## FeCo2NiN in #123
HSE06 results
polycrystalline shear wave velocity: 3.242 km/s
ΘD (elastic): 489.5 K

## Ga2GeS in #122
r²SCAN+D3(BJ) results
enthalpy of formation: -0.41 eV atom⁻¹

## Zn2ZrO4 in #227
PET-MAD-S 1.6 (machine-learned potential) results
mean atomic volume: 11.7 Å^3/atom

## MgZn3Se2Te2 in P3m1, -3.6% biaxial strain in the (0001) plane
r²SCAN+D3(BJ) results
computed direct gap Eg,dir: 1.149 eV

## Y2Mn2FeCoGe4 in C222
PET-OMat-S (machine-learned potential) results
G_VRH: 52.35 GPa
modulus of elasticity (Hill average): 134.9 GPa
highest Gamma-point phonon wavenumber of the calculated cell: 287.6 1/cm
alloy formation enthalpy from the I-4m2 parent compounds YMnFeGe2 and YMnCoGe2: 0.038 meV atom⁻¹
ν_VRH: 0.289
longitudinal wave speed cL in a polycrystal: 5.041 km/s

## CrB-type scandium monosilicide in #63
r2SCAN results
longest Sc bond length in the first coordination shell: 2.952 Å

## CdZn2WAs4 in I-42m
HSE06 results
enthalpy of formation: 0.06 eV atom⁻¹

## Pb2Ge3 in #160
r²SCAN-L results
density of states N(E) averaged over approximately EF ± 0.2 eV: 0.159 states/eV per atom

## SnSiO4 in #65, uniaxial strain ∥ [001]: +2%, transverse dimensions constant
SCAN results
strain energy: 6.404 meV atom⁻¹
uniaxial normal stress (compression negative): 10.04 GPa

## 3R-WSe2 in R3m, +1% biaxial strain in the (0001) plane, other dimensions held
vdW-DF2 results
strain energy: 2.535 meV atom⁻¹
avg. in-plane stress (+ = tension): 1.746 GPa

## epsilon-tantalum mononitride in #189, 8 GPa
HISS results
density of states N(E) averaged over approximately EF ± 0.2 eV: 0.057 states/eV per atom

## Mn3Te4 in #166
vdW-DF-C09 results
remark: doubtful: it includes the strain energy of another functional's geometry
enthalpy of formation: 0.06 eV atom⁻¹

## MgLu2Zn in #225
MACE-MPA-0 (machine-learned potential) results
enthalpy of formation: -0.16 eV atom⁻¹

## α-zirconium in #194
r2SCAN results
mean atomic volume: 23.5 Å^3/atom
lab value: volume 23.28 Å³/atom (diffraction)

## bismuth oxysulfide in #15
vdW-DF2 results
computed electronic band gap: 1.34 eV

## Sn3HfO8 in Cmmm
PET-OMAD-S (machine-learned potential) results
mean atomic volume: 12.2 Å^3/atom